Simulation summary

formula; symmetry; method; result; measured
Ba2CuWO6; I4/mmm; r²SCAN+U; heat of formation -2.50 eV atom⁻¹; -
SnTa2O6; #5; r2SCAN; volume per atom 14.2 Å³/atom; SnTa2O6 (Cc): volume = 12.85 Å³/atom (diffraction)
β-Nb2N; P-31m; r2SCAN; volume per atom 13.5 Å³/atom; -
SrLaAlGeO6; #146; r2SCAN; ion-clamped dielectric constant (r²SCAN) 4.12; -